Calculated properties

Calculations on ZnScAlSnN4 in Pm with LDA yield a volume per atom of 13 Å³ per atom.
Calculations on AgBr5K2 in I4mm with r2SCAN yield a volume per atom of 33 Å³ per atom.
In experiments on PrAlO3 (R-3c), the volume is 10.78 Å³/atom (diffraction). Calculations on praseodymium aluminate in R-3c with PBEsol yield a volume per atom of 10 Å³ per atom.
Calculations on BiTeU in P4/nmm with PBEsol yield a volume per atom of 28 Å³ per atom.
With r²SCAN+SOC, we obtain for AgIn2SbTe2 in I-4m2 a volume per atom of 35 Å³ per atom.
With r2SCAN, we obtain for CoFe3In4Ti8 in P1 a volume per atom of 17 Å³ per atom.
Calculations on Ni4RhAl5 in P4/mmm with r2SCAN yield a volume per atom of 12 Å³ per atom.
Calculations on Li6AgPdGa4Al6 in P-62m with r2SCAN yield a volume per atom of 16 Å³ per atom.
With MACE-MPA-0 (machine-learned potential), we obtain for Si2TaWZr2 in Pmn2_1 a volume per atom of 17 Å³ per atom.
With PET-OMat-S (machine-learned potential), we obtain for HfO4W in I4_1md a volume per atom of 13 Å³ per atom.
With r2SCAN, we obtain for Fe2La2O3S2 in I4/mmm a volume per atom of 16 Å³ per atom.
Calculations on L12 CuPd3 with PET-OMAD-S (machine-learned potential) yield a volume per atom of 14 Å³ per atom.
With rev-vdW-DF2, we obtain for SSe2TeTiZr in P2/m a volume per atom of 24 Å³ per atom.
Calculations on ZnCd2Te3 in Cmc21 with PET-MAD-S 1.6 (machine-learned potential) yield a volume per atom of 33 Å³ per atom.
Calculations on GeIrPd in P4/nmm with r2SCAN yield a volume per atom of 16 Å³ per atom.
Experimentally, Na3P (P63/mmc) has a volume of 23.32 Å³/atom (165 K, diffraction). With PET-OMat-S (machine-learned potential), we obtain for hexagonal sodium phosphide in P6_3/mmc a volume per atom of 24 Å³ per atom.
Calculations on Sc3Pd2Ni in P-3m1 with r2SCAN yield a volume per atom of 17 Å³ per atom.
In experiments on NiSn (P63/mmc), the volume is 18.18 Å³/atom (diffraction). Calculations on NiSn in P6/mmm with PBEsol yield a volume per atom of 17 Å³ per atom.
Calculations on CNVZr in R-3m with r2SCAN yield a volume per atom of 11 Å³ per atom.
Calculations on Hg2Se3Te2Zn3 in R3m with MACE-MPA-0 (machine-learned potential) yield a volume per atom of 29 Å³ per atom.
With r2SCAN, we obtain for La6PS5 in C2/m a volume per atom of 26 Å³ per atom.
With r2SCAN, we obtain for Al2NiPd3Zr2 in P3m1 a volume per atom of 16 Å³ per atom.
With PET-OMat-S (machine-learned potential), we obtain for Al4CoNi2Pt in P4mm a volume per atom of 13 Å³ per atom.
Calculations on GeSe2Sn2Te2 in C2/m with optPBE-vdW (remark: doubtful: this method may have relaxed the cell to another structure than the given one) yield a volume per atom of 30 Å³ per atom.
With r²SCAN+rVV10, we obtain for copper(I) telluride in Cmcm a volume per atom of 19 Å³ per atom.
With PBEsol, we obtain for LiNbSe3 in R-3 a volume per atom of 22 Å³ per atom.
Calculations on Cd3Hg2S3Se2 in Imm2 with Stillinger-Weber (force field) yield a volume per atom of 26 Å³ per atom.
With PET-OMat-S (machine-learned potential), we obtain for AsNa2Tl in P2_1/m a volume per atom of 27 Å³ per atom.
Calculations on Al3GaLa2Y2 in P-4m2 with PET-OMAD-S (machine-learned potential) yield a volume per atom of 24 Å³ per atom.
Calculations on O5RuW in Amm2 with r2SCAN yield a volume per atom of 13 Å³ per atom.
With MACE-MPA-0 (machine-learned potential), we obtain for AsBiHf4P2 in P-6m2 a volume per atom of 20 Å³ per atom.
With LDA, we obtain for Cr4Ru8BeSn3 in Pm-3m (remark: not the ground state) a volume per atom of 14 Å³ per atom.